DFT results

[DFT-LDA] CuAu-ordered InGaP2 (P-4m2): atomic volume = 22.2 A^3/atom
[PET-OMat-S (machine-learned potential)] Pb4SnSe5 (I4/mmm): c44 = 12.50 GPa, ν_VRH = 0.277, polycrystalline P-wave velocity = 3.108 km s⁻¹, polycrystalline transverse sound velocity = 1.725 km s⁻¹, Debye characteristic temperature from elastic data = 184.9 K
[DFT (r2SCAN)] B1 InN, (110) face, 11.5 Å thick: density of states within about 0.2 eV of the Fermi energy = 0.127 states/eV per atom
[DFT-LDA] monoclinic HfPtS₂Te₂ (Pm, monoclinic), atomically thin sheet, 1 ML: work function Φ = 5.49 eV
[vdW-DF] monoclinic Sn₇S₂Se₅ (C2/m, monoclinic), (100) face, 8.4 Å thick: computed electronic band gap = 0.31 eV
[HSE06@PBE] CdCl2 (R-3m), sheet, 2 layers: computed smallest direct gap = 5.095 eV; vs observed: bulk CdCl2 (R-3m): band gap 6.4 eV (single crystal, near-normal-incidence reflectance)
[DFT (r2SCAN)] triclinic InGaAl₂O₆ (P1, triclinic): atomic volume = 10.8 A^3/atom
[DFT (PBEsol)] monoclinic Zr₃GeO₈ (P2/m, monoclinic): mean nearest-neighbour (NN) distance of zirconium for a coordination number of 6 = 2.089 angstrom
[PBE+D3(BJ)] rhombohedral InGaZnO₄ (R3m, rhombohedral), neutral Ga on the In site (Ga_In), pure-element reservoirs, 28-atom supercell (remark: doubtful: it includes the strain energy of another functional's geometry): E_f = -0.49 eV
[DFT (r2SCAN)] monoclinic Hf₃TiNb₂N₆ (C2/m, monoclinic): density of states within about 0.4 eV of the Fermi energy = 0.354 states/eV per atom
[PET-OMAD-S (machine-learned potential)] rock-salt RbCl (Fm3̄m, cubic), (001) face, 13.1 Å thick: γ_surf = 0.11 J m-2
[DFT (PBEsol)] monoclinic Tl₂PbSnTe₄ (C2/m, monoclinic), (100) face, 14.8 Å thick: mean NN distance = 3.025 angstrom, vertical distance between the film's topmost and bottommost nuclei = 13.97 angstrom, shortest interatomic distance d_min = 2.944 angstrom
[rSCAN] BC8 Si, neutral O interstitial defect (Oᵢ), pure-element reservoirs, 32-atom supercell (remark: doubtful: it includes the strain energy of another functional's geometry): E_f = -3.13 eV
[DFT-LDA] orthorhombic Ta₂AsP (Imm2, orthorhombic), (100) face, 10.1 Å thick: work function Φ = 4.91 eV
[DFT (r2SCAN)] trigonal BaNa₂S₂ (P3̄m1, trigonal), (112̄0) face, 9.1 Å thick: γ_surf = 0.57 J m-2
[DFT-LDA] Hf7ZrCN7 (P1), neutral N vacancy (site 6 of 7), 32-atom cell: density of states within about 0.4 eV of the Fermi energy = 0.258 states/eV per atom